Experiment gives HfN (Fm-3m) a volume of 11.53 Å³/atom (diffraction). When HfN (P63/mmc) is calculated with MACE-MPA-0 (machine-learned potential), the volume per atom is 12 A^3/atom.
We ran r²SCAN on Nb$_5$W$_4$Al (P4/mmm) and found that its volume per atom is 17 A^3/atom.
When Bi$_3$Te$_4$ (R$\bar{3}$m) is calculated with rev-vdW-DF2, the volume per atom is 36 A^3/atom.
When Bi$_3$As$_2$Se$_2$ (P$\bar{1}$) is calculated with PET-MAD-S 1.6 (machine-learned potential), the volume per atom is 29 A^3/atom.
When K$_2$AgAuZrTe$_4$ (C222) is calculated with SCAN+rVV10, the volume per atom is 32 A^3/atom.
When Hf$_2$PtS$_2$Te$_3$Se (Cm) is calculated with rev-vdW-DF2, the volume per atom is 26 A^3/atom.
We ran GGA-PBEsol on Ti6CuAlGa (P-6) and found that its volume per atom is 16 A^3/atom.
When MgGa (I41/a) is measured, the volume is 19.16 Å³/atom (diffraction). When MgGa (P$\bar{1}$) is calculated with GGA-PBEsol, the volume per atom is 19 A^3/atom.
When TiMo$_3$ (Cmmm) is calculated with r²SCAN, the volume per atom is 16 A^3/atom.
When TaMoC$_2$ (P4/mmm) is calculated with MS-B86bl, the volume per atom is 11 A^3/atom.
We ran MACE-MPA-0 (machine-learned potential) on Ag$_2$TlAsS$_4$ (I222) (remark: doubtful: it relaxed to a cell whose proportions differ from the given one's by over 8%) and found that its volume per atom is 25 A^3/atom.
Measurements on Co3B (Pnma) find a volume of 9.54 Å³/atom (diffraction). When Co3B (Pnma) is calculated with r²SCAN, the volume per atom is 9 A^3/atom.
We ran GGA-PBEsol on WAu$_5$Zn$_2$ (Fmmm) and found that its volume per atom is 16 A^3/atom.
When GaAl3Sb2As2 (Amm2) is calculated with SCAN, the volume per atom is 26 A^3/atom.
We ran r²SCAN on Ca$_4$SnGeTe$_6$ (C2/m) and found that its volume per atom is 32 A^3/atom.
We ran HSE on Na$_3$H$_2$I (Immm) and found that its volume per atom is 20 A^3/atom.
We ran HSE on Cs$_2$PdSe$_2$ (Immm) and found that its volume per atom is 33 A^3/atom.
We ran PET-OMat-S (machine-learned potential) on Ca$_4$Au$_6$In$_2$AlGa$_7$ (I$\bar{4}$2m) and found that its volume per atom is 21 A^3/atom.
When Sc2MnAlC (C2/m) is calculated with GGA-PBEsol, the volume per atom is 15 A^3/atom.
When AgTaSe$_2$S (Cmc2$_1$) is calculated with r²SCAN, the volume per atom is 21 A^3/atom.
Experimentally, TiO2 (P42/mnm) has a volume of 10.39 Å³/atom (diffraction). When rutile TiO$_2$ is calculated with LDA+U, the volume per atom is 10 A^3/atom.
When Zr2Sn3S7Se3 (Cm) is calculated with HSE06+D3, the volume per atom is 24 A^3/atom.
When ordered Mg$_{0.5}$Zn$_{0.5}$S (Pnma) is calculated with r2SCAN+D3(BJ)-ATM, the volume per atom is 20 A^3/atom.
When La$_2$SeF$_2$Cl$_2$ (R$\bar{3}$m) is calculated with HSE06+D3, the volume per atom is 23 A^3/atom.